Computed values

According to RPBE, siderite (FeCO3) [R-3c] has a static dielectric constant ε$_{0}$ of 11.7. Experiment gives FeCO3 (R-3c) a static permittivity of 6.78 (siderite, average value, mineral powder).
At the CAM-B3LYP level, kesterite Cu$_{2}$ZnGeSe$_{4}$ (at the r²SCAN equilibrium geometry) shows a computed smallest direct band-gap energy E$_{g}$,dir of 3.49 eV. Measurements on it find a band gap of 1.38 eV (powder, diffuse reflectance).
At the vdW-DF2 level, beta-FeB [Pnma, orthorhombic] shows an elastic constant C$_{33}$ of 426 GPa, an elastic constant C$_{44}$ of 176 GPa and an elastic constant C$_{66}$ of 151 GPa.
According to r2SCAN+D4, layered LiVO$_{2}$ has an a of 2.882 Å and a c-axis lattice parameter of 14.514 Å. Measurements on it find a = 2.84, c = 14.7 Å (α-NaFeO2 type).
At the AM05 level, h-TbInO$_{3}$ (remark: 4f levels left out) shows a computed E$_{gap}$ of 2.17 eV.
At the HSEsol level, MAX-phase V$_{2}$GeC shows a magnetic moment of 0.00 μB/atom.
According to HSE06+D3, lawrencite (FeCl2) [R-3m] (remark: D3 may have made this false) has an E$_{f}$ of -1.43 eV per atom. As measured, FeCl2 (R-3m) has a formation enthalpy of -341 kJ/mol (hexagonal, 298 K).
At the r2SCAN level, AgCd2GaS4 [Pmn21] shows an E$_{f}$ of -0.72 eV per atom.
According to revPBE, defect stannite HgIn$_{2}$Te$_{4}$ has a mean atomic volume of 38.8 Å³/atom. As measured, HgIn2Te4 (I-4) has a volume of 33.81 Å³/atom (diffraction).
At the PBEsol level, K$_{2}$PdSe$_{10}$ [Pbam, orthorhombic] shows a computed smallest direct band-gap energy E$_{g}$,dir of 0.56 eV.
According to BLYP, BN [F-43m] has a NAC-corrected ω$_{max}$ at Γ of 1244 cm^-1 and a LO(Γ) frequency of 1244 cm^-1. Experimentally, it has a zone-centre LO phonon of 1304 cm⁻¹ (cubic, polycrystal, 300 K, Raman).
According to HSE06, rock-salt RbI [Fm-3m] has a TO phonon wavenumber at the Brillouin zone centre of 67.3 cm^-1. In the lab, it shows a zone-centre TO phonon of 77 cm⁻¹.
According to r2SCAN+rVV10, orthorhombic BeSiN2 [Pna21] has an E$_{coh}$ of 6.03 eV per atom.
According to PBEsol, rock-salt EuS [Fm-3m] has a spin magnetic moment of Eu of 6.66 Bohr magnetons.
At the optB86b-vdW level, 2-MnP4 [P-1] shows a magnetic moment of 0.00 μB/atom.
At the r2SCAN+D4 level, chalcopyrite-type ZnSnP$_{2}$ shows a bulk elastic modulus of 76 GPa. As measured, it has a bulk modulus of 69.4 GPa (chalcopyrite, 298 K).
At the PBEsol, harmonic, on the crystal relaxed again in that level, GaSb-I (remark: without LO-TO splitting) shows a highest-frequency Γ mode without LO–TO splitting of 220 cm^-1. When it is measured, the highest zone-centre phonon is 226 cm⁻¹ (by Raman scattering, on a bulk sample).
According to vdW-DF3-opt2, BiO(IO3) [Pca21] has a mean atomic volume of 14.8 Å³/atom. In experiments on it, the volume is 14.96 Å³/atom (296 K, diffraction).
At the revPBE level, rock-salt EuTe [Fm$\bar{3}$m, cubic] shows a bulk elastic modulus of 30 GPa. As measured, it has a bulk modulus of 35.7 GPa (77.6 K).
According to revPBE, orthorhombic YTiO$_{3}$ has a mean atomic volume of 11.9 Å³/atom. Experimentally, it has a volume of 11.47 Å³/atom (127 K, diffraction).
At the BLYP level, Na2O2 [P-62m] shows a mean atomic volume of 13.0 Å³/atom. As measured, it has a volume of 12.48 Å³/atom (diffraction).
According to revTPSS, Pb$_{2}$O$_{3}$ [P2$_{1}$/c, monoclinic] has an E$_{f}$ of -0.96 eV per atom. In experiments on it, the formation enthalpy is -1.019 eV/atom (298 K).
At the r2SCAN level, half-Heusler LiCdP [F-43m] shows an E$_{coh}$ of 2.58 eV per atom.
At the BEEF-vdW level, RbTbSe$_{2}$ [R$\bar{3}$m, rhombohedral] shows an a of 4.280 Å and a c-axis lattice parameter of 24.164 Å. In experiments on it, a = 4.22, c = 23.631 Å (153 K, X-ray diffraction).